DFT results

DFT-r2SCAN predicts that Ni2Ag15O3 (space group P-3m1, #164) has a density of 9.68 g/cm³, an energy above competing phases of 15 meV/atom, a cohesive energy of 3.31 eV/atom and a states at Fermi level of 0.29 per eV per atom.
HSEsol predicts that CsTlSnBr6 (space group F-43m, #216) has a calculated band gap of 2.3 eV.
DFT-r2SCAN gives Co3InSe4 (space group C2, #5) a calculated least direct gap of 0.33 eV.
r2SCAN+rVV10 gives ErPdSb (space group P6_3mc, #186) an energy of formation of -1.2 eV per atom.
DFT-PBE gives EuGa (space group Cmcm) a net moment of 3.6 μB per atom.
DFT-r2SCAN predicts that YCdPb (space group P6_3mc, #186) has a volume of 26 Å³ per atom.
r2SCAN+U predicts that Li4CoTiO6 (space group C2/m) has a largest atomic moment of 0.97 μB, a magnetisation of 0.00 T and a lead of parallel spins over the best other order of -8 meV per magnetic atom.
r2SCANh predicts that BaThN2 (space group P6_3/mmc, #194) has a calculated band gap of 1.2 eV.
r2SCAN+rVV10 predicts that MgFe2Se4 (space group I-4) has a volume of 25 Å³ per atom.
r2SCAN+U gives Rb2CrCl5 (space group P4/mmm, #123) a density of 2.74 g/cm³ and an energy above competing phases of 27 meV/atom.
DFT-HSE06 gives montroydite (mercuric oxide) (space group Pnma, #62) a calculated least direct gap of 2.88 eV.
DFT-r2SCAN gives SrTa2O6 (space group P63/mcm) an energy of formation of -3.3 eV per atom.
DFT-PBE gives KFe2S3 (space group Cmcm) a net moment of 0.0 μB per atom.
DFT-PBE gives Cs2LiInSb2 (space group Ibam, #72) a calculated band gap of 0.5 eV.
DFT-r2SCAN gives pentatitanium trisilicide (Ti5Si3) (space group P6_3/mcm, #193) a volume of 15 Å³ per atom. When it is measured, the volume is 15.57 Å³/atom (diffraction).
PBE against the same structure gives CsCuF3 (space group Pbcn, #60) (compare: structure) an energy in PBE above the lower structure in its try's report of 13 meV per atom.
DFT-r2SCAN gives NaOH (space group Pbcm) an energy of formation of -1.4 eV per atom. In the lab, NaOH (crystalline II) shows a formation enthalpy of -101.99 kcal/mol, or -1.4742 eV/atom (298 K).
DFT-r2SCAN predicts that Cu4Zn3Ga6 (space group R3, #146) (no spin) has a density of 7.55 g/cm³, a cohesive energy of 2.80 eV/atom and a states at Fermi level of 0.286 per eV per atom.
DFT-r2SCAN gives LiNi2H3 (space group Immm) an energy of formation of -0.2 eV per atom.
r2SCAN+U gives ZnFeBTe4O12 (space group I2_12_12_1, #24) a largest atomic moment of 3.77 μB, a magnetisation of 0.00 T and a lead of parallel spins over the best other order of -6.1 meV per magnetic atom.
DFT-PBE predicts that Cs5Mn6Sb4As2 (space group I4/mmm, #139) has a calculated band gap of 0.0 eV.
DFT-r2SCAN predicts that Eu2OsH6 (space group Fm-3m, #225) has an energy of formation of -0.7 eV per atom.
DFT-r2SCAN predicts that Gd2ReO5 (space group I4/m) has an energy of formation of -3.0 eV per atom.
HSEsol gives BaAg2SnSe4 (space group I222, #23) a net moment of 0.0 μB per atom.
DFT-HSE06 predicts that Mg2TaWN5 (space group Cm) has a calculated band gap of 1.8 eV.
DFT-r2SCAN gives BaMnP (space group P4/nmm, #129) a volume of 28 Å³ per atom.
DFT-r2SCAN gives SrOs2O6 (space group Pmma, #51) a volume of 13 Å³ per atom.
r2SCAN+rVV10, harmonic predicts that elpasolite Cs2NaYBr6 (space group Fm-3m) has a lowest optical phonon at Γ (negative if imaginary) by r2SCAN of -13 cm⁻¹, a highest phonon at Γ without the LO shift by r2SCAN of 207 cm⁻¹, a lowest phonon among the waves that double the cell (negative if imaginary) by r2SCAN of -10 cm⁻¹, a most imaginary phonon (negative, or 0 if there is none) by r2SCAN of -13 cm⁻¹ and a top of the phonon spectrum by r2SCAN of 237 cm⁻¹.
DFT-HSE06 predicts that Ba3Er4O9 (space group R3) has a density of 7.70 g/cm³ and an energy above competing phases of -2 meV/atom.
DFT-PBE predicts that PrSI (space group P2_1/c, #14) has an energy of formation of -1.8 eV per atom.
r2SCAN+rVV10 predicts that cubic rubidium hexafluorotitanate has a volume of 17 Å³ per atom.
DFT-HSE06 predicts that Mg3CdS4 (space group P6_3mc, #186) has a calculated band gap of 3.8 eV.